Calculated properties

manganese tellurite (Pnma) | r2SCAN+U | incompressibility: 86 GPa
La2FeTiAsN3 (P4/nmm) | r2SCAN | incompressibility: 113 GPa
MnFeIn2O6 (Pnma) | r2SCAN+U+rVV10 | incompressibility: 190 GPa
Cs3CoFe3O8 (P1) | r2SCAN+U | incompressibility: 45 GPa
NaCl-type barium sulfide | r2SCAN | incompressibility: 45 GPa; vs observed: bulk modulus 55.1 GPa (high-pressure X-ray diffraction)
Ti4ON4 (I4/m) | r2SCAN | incompressibility: 251 GPa
ScSnO2 (R-3m) | r2SCAN | incompressibility: 128 GPa
Cr12O17 (C2) | r2SCAN+U | incompressibility: 210 GPa
CoPd5Ge3 (P-62m) | r2SCAN | incompressibility: 162 GPa
SrTi4V3O12 (C2/m) | r2SCAN+U | incompressibility: 128 GPa
CaMgSe2 (R-3m) | r2SCAN+rVV10 | incompressibility: 60 GPa
Ba2Ti3Sb4 (Ibam) | r2SCAN | incompressibility: 40 GPa
Ni3Fe6TeO15 (R3c) | r2SCAN+U | incompressibility: 198 GPa
VPd2Cu (I4/mmm) | r2SCAN | incompressibility: 173 GPa
BiCu2O2(PO4) (Pnma) | r2SCAN+rVV10 | incompressibility: 117 GPa
Bi2InO2SeSCl (I4mm) | r2SCAN+rVV10 | incompressibility: 80 GPa